We ran PET-MAD-S 1.6 (machine-learned potential) on the neutral $\mathrm{V_{Zn}}$ defect (site 2 of 3) in orthorhombic BaPtZn$_4$ (Pmma) (24-atom simulation cell, with respect to the elemental phases) and found that its E$_f$ is 0.43 eV.

We ran r2SCAN on the hexagonal MgCuAs(11-20) surface (P6$_3$mc) (d$_{slab}$ = 8.2 Å) and found that its EA is 3.85 eV.

We ran MACE-MPA-0 (machine-learned potential) on cubic BaIn$_2$O$_4$ (Fd-3m) and found that its Hill-averaged shear modulus G$_H$ is 26.46 GPa, its Young's modulus (Voigt–Reuss–Hill average) is 72.93 GPa, its second-order elastic constant C$_{11}$ is 117.0 GPa, its second-order elastic constant C$_{12}$ is 91.00 GPa, its second-order elastic constant C$_{44}$ is 42.38 GPa and its Poisson's ratio (Hill) is 0.378.

We ran HSE06 on cubic LiCu$_3$ZrSe$_4$ (P-43m) and found that its cell volume per atom is 22.3 Å3/atom.

We ran r2SCAN on the neutral $\mathrm{V_{As}}$ defect (site 1 of 7) in rhombohedral In$_3$Al$_5$PAs$_7$ (R3m) (48 atoms per supercell) and found that its theoretical E$_{LUMO}$ − E$_{HOMO}$ is 0.000 eV.

We ran HISS on the (010) surface of Y6CuSe3S2 (C2/m) (17.8 Å film) and found that its work function is 2.59 eV.

When the tetragonal Mg$_2$Rh$_2$Zn(101) surface (P4/mbm) (d$_{slab}$ = 13.2 Å) is calculated with PBEsol (remark: doubtful), the average DOS within approximately ±0.2 eV of the Fermi level is 0.531 states/eV per atom.

We ran HSE06 on the tetragonal Ti$_2$ZnSn(100) surface (I4/mmm) (d$_{slab}$ = 8.0 Å) and found that its work function is 4.09 eV.

When the (001) surface of Mn2Pt6Ni (Fmmm) (5.8 Å film) is calculated with HSE06 (remark: not the ground state), the magnetic moment is 1.29 Bohr magnetons per atom.

We ran HSE06 on NiS6F2 (C2/m) and found that its theoretical largest E$_g$ near the Fermi energy is 2.654 eV and its theoretical E$_{LUMO}$ − E$_{HOMO}$ is 2.654 eV.

When a (110)-oriented film of RbScO$_2$ (with a thickness of about 10 Å, orientation given in the ordered crystal's own axes) is calculated with SCAN+rVV10, the ionization potential is 4.51 eV.

We ran HSE06 on the monoclinic K$_2$PuCl$_6$(110) surface (C2/m) (d$_{slab}$ = 11.7 Å) and found that its theoretical band gap is 3.04 eV.

When the $\mathrm{Ga_{Al}}$ defect (site 1 of 2) in orthorhombic Co$_2$NiCuAl$_4$ (Amm2) (site fraction 1/16) is calculated with PET-OMat-S (machine-learned potential), the substitution energy E$_{sub}$ is 0.60 eV.

We ran r²SCAN+rVV10 on tetragonal RhNi$_4$Cu$_4$ (I4/mmm) and found that its magnetic moment is 0.33 Bohr magnetons per atom.

When trigonal Ni$_2$AuCuSn$_4$ (P-3m1) is calculated with r2SCAN, the average DOS within approximately ±0.2 eV of the Fermi level is 0.403 states/eV per atom.

Experiment gives MoTe2 (P63/mmc) an electron affinity of 4.14 eV (film, 5.6 nm, UPS valence edge combined with the Tauc gap). When a 2D sheet of hexagonal MoTe$_2$ (P-6m2) (2 monolayers) is calculated with rVV10, the EA is 4.06 eV.

We ran r²SCAN+D3(BJ)-ATM on a vanadium atom occupying a tantalum lattice site (site 2 of 2) in hexagonal SrTa$_4$O$_{11}$ (P6$_3$22) (site fraction 1/8) and found that its substitution energy E$_{sub}$ is 2.82 eV.

We ran r²SCAN+SOC on the $\mathrm{B_{N}}$ defect (next to 1 Mo and 5 W) in tetragonal ZrW$_2$MoN$_2$ (P4mm) (x_B = 6.25%) and found that its average DOS within approximately ±0.4 eV of the Fermi level is 0.557 states/eV per atom.

When the tetragonal Ta$_2$Nb(100) surface (I4/mmm) (d$_{slab}$ = 9.8 Å) is calculated with MACE-MPA-0 (machine-learned potential), the surface formation energy is 2.42 J m-2.

When the (100) surface of SrCuCrAs2 (I-4m2) (6.0 Å film) is calculated with r²SCAN+rVV10, the average DOS within approximately ±0.2 eV of the Fermi level is 0.378 states/eV per atom, the spin polarization near the Fermi level is 89.75 % and the highest spin moment of any atom is 3.322 μ_B.

We ran r2SCAN on the monoclinic SrHOBr(010) surface (C2/m) (d$_{slab}$ = 10.6 Å) and found that its surface formation energy is 0.45 J m-2.

We ran r2SCAN on MnCo3Ga4 (P4/mmm) (remark: doubtful) and found that its average DOS within approximately ±0.4 eV of the Fermi level is 0.426 states/eV per atom, its spin polarization near the Fermi level is -7.12 % and its highest spin moment of any atom is 3.268 μ_B.

When the monoclinic K$_2$CaBr$_4$(100) surface (C2/m) (d$_{slab}$ = 6.1 Å) is calculated with PET-OMat-S (machine-learned potential), the surface formation energy is 0.14 J m-2.

We ran r2SCAN on the $\mathrm{Ge_{Sb}}$ defect (site 5 of 5) in triclinic In$_7$P$_2$Sb$_5$ (P1) (site fraction 1/10) and found that its substitution energy E$_{sub}$ is 0.84 eV.